* HfWTi2Si4 [Pm]: r²SCAN calculated VBM–CBM gap 0.00 eV
* Ba2YNbO6 [Fm-3m]: HSE06@PBE calculated VBM–CBM gap 4.91 eV [measured: band gap = 3.8 eV (powder, diffuse reflectance)]
* ordered Ga₁.₅Al₀.₅O₃ [Cm, no. 8], uniaxial strain ∥ [010]: +2%: HSE06@PBE calculated VBM–CBM gap 4.42 eV [measured: Ga1.5Al0.5O3 (alloy, monoclinic beta, C2/m): band gap = 5.15 eV (film, XPS energy loss onset)]
* Co4B3 [C2/c], -0.5% uniaxial strain along [100]: GGA-PBEsol calculated VBM–CBM gap 0.00 eV
* GeZrO₄ [P2₁/m, no. 11], uniaxial strain ∥ [010]: -1%: HSE06@PBE calculated VBM–CBM gap 5.40 eV
* sodium germanate [Cmc2₁, no. 36], -3% equibiaxial strain in (001): HSE06@PBE calculated VBM–CBM gap 5.01 eV
* potassium arsenite [Pbcm, no. 57]: GGA-PBEsol calculated VBM–CBM gap 3.67 eV
* Cs₂HgTe₂ [Pbam, no. 55]: GGA-PBEsol calculated VBM–CBM gap 1.76 eV
* MnCoPt3Pd3 [P-4m2], on the lattice of MnCoPt3Ni3: r²SCAN calculated VBM–CBM gap 0.00 eV
* 3R-tungsten diselenide: SCAN calculated VBM–CBM gap 1.16 eV [measured: WSe2 (P63/mmc): band gap = 1.2 eV (indirect)]
* TmNiAs [F4̄3m, no. 216]: r²SCAN calculated VBM–CBM gap 0.00 eV
* CrSeTe [P3m1, no. 156]: rev-vdW-DF2 calculated VBM–CBM gap 0.00 eV
* LaYV₂O₆ [Pmn2₁, no. 31], shear strain of +1.5% between the [001] and [100] directions: GGA-PBEsol calculated VBM–CBM gap 0.00 eV
* titanium orthosilicate [P2, no. 3], uniaxial strain ∥ [010]: -1.6%: HSE calculated VBM–CBM gap 5.81 eV
* lithium trisulfide [Cmc2₁, no. 36]: HSE06@PBE calculated VBM–CBM gap 2.49 eV
* lanthanum nitride [Fm3̄m, no. 225], lattice fixed to that of LaO: AM05 calculated VBM–CBM gap 0.00 eV
* PtAuAg₂Zn₄ [Pmmm, no. 47], lattice fixed to that of PtAuCu₂Zn₄: GGA-PBE calculated VBM–CBM gap 0.00 eV
* BaSr₂Cl₆ [P6̄, no. 174], -1.5% equibiaxial strain in (0001): BLYP calculated VBM–CBM gap 4.90 eV
* NaNiFeAs2 [I-4m2]: GGA-PBEsol calculated VBM–CBM gap 0.00 eV
* TaMoS₂Te₂ [P6̄m2, no. 187]: revTPSS calculated VBM–CBM gap 0.00 eV
* cubic BaTiO3 [Pm-3m]: PBEsol0 calculated VBM–CBM gap 3.75 eV [measured: band gap = 3.41 eV (thermal gap from high-temperature equilibrium conductivity (above 600 C), conductivity minimum vs PO2)]
* Zn2SSe [Cm]: r2SCAN+D4 calculated VBM–CBM gap 2.17 eV
* ordered GaP₀.₅As₀.₅ [P3m1, no. 156], at 4.5 gigapascals: PBE+D3(BJ) calculated VBM–CBM gap 1.10 eV [measured: GaP0.5As0.5 (alloy, F-43m) at ambient pressure: band gap = 2.05 eV]
* gallium phosphide: HSE06@PBE calculated VBM–CBM gap 2.27 eV [measured: band gap = 2.3 eV (zinc-blende, indirect)]